First-principles data

1. monoclinic Mo2CoS4 (C2/m), -1% biaxial strain in the (010) plane: PBE longest Co–X distance (X = first-shell neighbor) 2.325 Å, strain component in the direction normal to (010) 0.657 %
2. monoclinic ordered Ta0.5Nb0.5P (C2/m): MACE-MPA-0 (machine-learned potential) (remark: without LO-TO splitting) top zone-centre optical mode 422 cm⁻¹
3. AgAl3 (P4/mmm): LDA lowest ω_opt(Γ) (< 0 if imaginary) 72.74 cm⁻¹
4. rhombohedral InCu3O2 (R-3m): r²SCAN average volume per atom 15.7 Å^3/atom
5. tetragonal TaVSe5 (I4mm): PBEsol net magnetization 0.01 μB per atom
6. Li2Ag (P6/mmm): PET-OMat-S (machine-learned potential) lowest ω_opt(Γ) (< 0 if imaginary) -95.79 cm⁻¹
7. rutile iron(II) fluoride (P4_2/mnm), -1% biaxial strain in the (001) plane: PBE (remark: doubtful: it relaxed to a cell whose proportions differ from the given one's by over 8%) average volume per atom 12.4 Å^3/atom; vs observed: unstrained FeF2 (P42/mnm): volume 12.17 Å³/atom (diffraction)
8. In3PAsSb (P3m1): PBEsol D_calc 5.405 g cm⁻³, mean nearest-neighbour distance 2.626 Å, unit-cell edge length a 4.355 Å, c-axis length 10.70 Å, average nearest-neighbor distance at the 4-coordinate In site 2.673 Å